Crystal  Symmetry  Method  Result  expt.
HRhV3  Amm2, No. 38  r2SCAN+rVV10  largest site-resolved magnetic moment 0.64 Bohr magnetons; saturation magnetisation μ_0M_s 0.22 T; absolute spin polarisation at the Fermi level 66 %  -
BPRh2Sr  I4mm, No. 107  r2SCAN+rVV10  density 6.63 g/cc; energy above the convex hull of competing phases 26 meV/atom; cohesive energy per atom 5.53 eV atom⁻¹; total density of states (TDOS) at E_F 0.25 per eV per atom  -
ordered Sn0.5Ge0.5Te  Cm, No. 8  r2SCAN meta-GGA  ε_inf 39.39  -
ClNbO4  Cc, No. 9  r2SCAN+rVV10  static ε_r 21.6  -
Rb2TeI2Cl4  C2/m  r2SCAN+rVV10  calculated band gap E_g 2.05 eV  -
Ti2H3  P-4m2  DFT (PBEsol)  total magnetic moment per atom 0.00 μB per atom  -
Mg3OSn  Pm-3m, No. 221  r2SCAN+rVV10  density 4.24 g/cc; energy above the convex hull of competing phases 195 meV/atom; cohesive energy per atom 3.53 eV atom⁻¹; total density of states (TDOS) at E_F 0.08 per eV per atom  -
ε-diiron nitride  -  r2SCAN meta-GGA  cell volume per atom 10.1 Å^3/atom  volume = 9.75 Å³/atom (diffraction)